{"formula": "BaPbO3 (barium plumbate)", "sg": "#74", "xc": "r2SCAN", "formation energy [eV per atom]": -1.92}
{"formula": "MnGaAl2", "sg": "#136", "xc": "r2SCAN", "volume [Å³ per atom]": 16.3}
{"formula": "Be8PbSn7As12P4", "sg": "P1", "case": "(100) surface", "xc": "r2SCAN", "remark": "may be polar", "surface energy [J/m²]": 0.87}
{"formula": "CrSnAsO6", "sg": "#149", "xc": "r²SCAN+U", "volume [Å³ per atom]": 10.2}
{"formula": "TaMn3", "sg": "P3m1", "case": "(10-12) surface", "xc": "r2SCAN", "surface energy [J/m²]": 2.45}
{"formula": "L12 Pt3Sn", "sg": "Pm-3m", "observed": "volume 16.00 Å³/atom (diffraction)", "xc": "r2SCAN", "volume [Å³ per atom]": 16.3}
{"formula": "SnV4O12", "sg": "#15", "xc": "r2SCAN", "volume [Å³ per atom]": 12.1}
{"formula": "Co3CuAl4", "sg": "P4/mmm", "xc": "r2SCAN", "net magnetic moment [μB per atom]": 0.00}